Crystal	Symmetry	System	Theory	Remark	Result	expt.
Sb2Se2Te	-	two-dimensional structure	LDA	without LO-TO splitting	highest Γ-point phonon frequency 201 cm⁻¹	-
Zn4TeSSe2	#6	-	AM05	-	me* 0.12 mₑ	-
BiNaSe2	#166	-	HSE06@PBE	-	theoretical VBM–CBM gap 1.64 eV	-
wurtzite zinc oxide	-	uniaxially strained by -1.2% along [0001]	LDA	without LO-TO splitting	highest Γ-point phonon frequency 573 cm⁻¹	ZnO (P63mc): highest zone-centre phonon = 552 cm⁻¹ (the silent B1 mode, at 10 K, by inelastic neutron scattering, on a single crystal)
Hg2AsCl	#160	-	LDA	-	near-Fermi-level density of states (DOS, window half-width ≈ 0.2 eV) 0.149 states/eV per atom	-
ZrNb5N6	R32	at 1.5 GPa	PBEsol	-	volumetric strain -0.454 %	-
Mg2GeSnO6	#9	(100) biaxial strain, ε = +1.5%	r²SCAN	-	lattice parameter a 10.85 angstrom; unit cell dimension b 9.242 angstrom; unit-cell edge length c 5.633 angstrom; theoretical density 4.306 g/cm3; nearest-neighbor distance averaged over all atoms 1.872 angstrom; shortest center-to-vertex distance in the Ge coordination polyhedron 1.743 angstrom	-
AuInSSe	R3m	-	PBEsol	-	ΔHf -0.22 eV per atom	-
zinc blende cadmium telluride	#216	-	HSE06	-	theoretical direct band gap 1.552 eV	band gap = 1.44 eV (298 K)
VNbTa2Si4	#47	-	PBE	-	ΔHf -0.26 eV per atom	-
Ti3HfSi4	#6	ordered Pm structure with 40% unlike-atom pairs	PBEsol	-	atomic volume 15.1 Å³/atom	-
GeSnSe4	-	sheet, on the lattice of HfSnSe4	HSE06	-	valence band maximum below the vacuum level 6.33 eV	-
ZrMnO3	#148	-	rigid-ion Morse (force field)	-	atomic volume 12.7 Å³/atom	-
AgCrMnO4	Cmcm	-	r²SCAN	-	highest spin magnetic moment among all atomic sites 4.430 Bohr magnetons	-
As3N5	#44	(100)-plane biaxial strain: +2.4%, cell clamped out of plane	PBEsol	-	theoretical VBM–CBM gap 0.94 eV	-
Cr8Zn3CoO16	#21	-	PBE+U	-	lattice parameter a 8.441 angstrom; unit cell dimension b 8.487 angstrom; unit-cell edge length c 8.489 angstrom	-
BiLa2MgO6	#148	under 8 GPa pressure	PW91	-	near-Fermi-level density of states (DOS, window half-width ≈ 0.2 eV) 0.437 states/eV per atom	-
Sn2Fe4O9F2	#12	-	r²SCAN	-	magnetic moment 0.00 μ_B/atom	-
Si3C5	#215	(001) biaxial strain, ε = -1.5%	WC	-	strain energy 7.733 meV per atom; mean in-plane stress σ∥ (positive = tensile) -8.243 GPa	-
ZrTi7Si8	Pmmm	+2% uniaxial strain along [100], other dimensions held	PBEsol	doubtful	strain energy 2.944 meV per atom	-
Cd2MgO3	#156	-	RPBE	-	theoretical VBM–CBM gap 0.23 eV	-
Co2Sc	#227	-	PBE+rVV10L	-	magnetic moment 0.59 μ_B/atom	-
MgSr2BaSi2O8	#164	-	PW91	-	theoretical direct band gap 4.977 eV	-
Al2GaAsSb2	#156	(0001) biaxial strain, ε = -2.25%	SevenNet-0 (machine-learned potential)	-	strain energy 7.855 meV per atom; mean in-plane stress σ∥ (positive = tensile) -2.058 GPa	-